First-principles data

orthorhombic NbWO4 (Cmmm), at 2 GPa by DFT (PBE) -> length of lattice vector a 7.006 Å, unit-cell parameter b 7.069 Å, c 2.784 Å, ρ_calc 8.206 g/cm3, ⟨dNN⟩ 2.000 Å, minimum distance from W to its nearest neighbors 1.964 Å
In3GaN4 (Pm), +1.5% shear strain between [001] and [010] by MACE-MPA-0+D3(BJ) (machine-learned potential) -> ΔE vs. the undeformed cell 0.559 meV/atom, shear stress 0.818 GPa
delafossite-type copper tantalum nitride, +1.6% biaxial strain in the (10-10) plane, other dimensions held by DFT (r2SCAN) (remark: doubtful) -> me* 0.38 mₑ
MgZnGe2O6 (R3) by PET-OMAD-S (machine-learned potential) -> elastic stiffness coefficient c44 54.95 GPa
trigonal Al2PAs (P3m1) by GFN1-xTB (tight binding) -> elastic stiffness coefficient c44 26.98 GPa, Poisson's ratio from the Hill-averaged bulk and shear moduli 0.292, empirically predicted hardness HV 4.978 GPa, longitudinal acoustic velocity (polycrystalline average) 6.027 km/s, transverse wave speed cT in a polycrystalline solid 3.264 km/s, elastic-constant Debye temperature TD 390.3 K
Bi2S3, sheet, on the lattice of Bi2Se3 by r²SCAN+D3(BJ) -> ionization energy 6.09 eV
zincblende germanium carbide, +1.2% uniaxial strain along [111] by HSE06+D3(BJ)-ATM -> calculated smallest valence-to-conduction band gap at the same k-point 4.106 eV
tetragonal Li4NH (lithium nitride hydride) (I4_1/a) by r²SCAN+D4 -> lowest zone-centre optic mode frequency (negative when imaginary) 170.4 cm⁻¹, average ε∞ 4.604, long-wavelength index of refraction (isotropic average) 2.146, double refraction (ne − no) -0.135
hexagonal BeSc2P2S (P-6m2) by DFT (PBE) -> me* 0.62 mₑ
KTaO3 (Cmcm) by DFT (PBEsol) -> E_form -2.47 eV per atom; vs lab value: KTaO3 (perovskite, Pm-3m): formation enthalpy -1408 kJ/mol (powder, calorimetry)
rhombohedral PbTiCl6 (R3) by rev-vdW-DF2 (remark: doubtful) -> c 16.49 Å
rhombohedral Cs2SnBr3I3 (R3m), -1% biaxial strain in the (11-20) plane by DFT (PBEsol) -> me* 0.20 mₑ
NiPt (P3m1), -0.8% biaxial strain in the (11-20) plane by MEAM (force field) -> average volume per atom 13.1 Å3/atom
rhombohedral CaSc2NbO6 (R32), at 3 GPa by DFT (PBE) -> length of lattice vector a 5.616 Å, c 13.61 Å, ρ_calc 4.275 g/cm3, ⟨dNN⟩ 1.996 Å, minimum distance from O to its nearest neighbors 1.928 Å, longest O bond length in the first coordination shell 2.211 Å
tetragonal VO2Br (P4/mmm) by DFT (PBEsol) -> density of states within about 0.2 eV of the Fermi energy 0.247 states/eV per atom, avg. Fermi velocity vF 2.910 10⁵ m/s
rhombohedral InAlO3 (R3c), +2% biaxial strain in the (0001) plane by DFT (PBEsol) -> me* 0.27 mₑ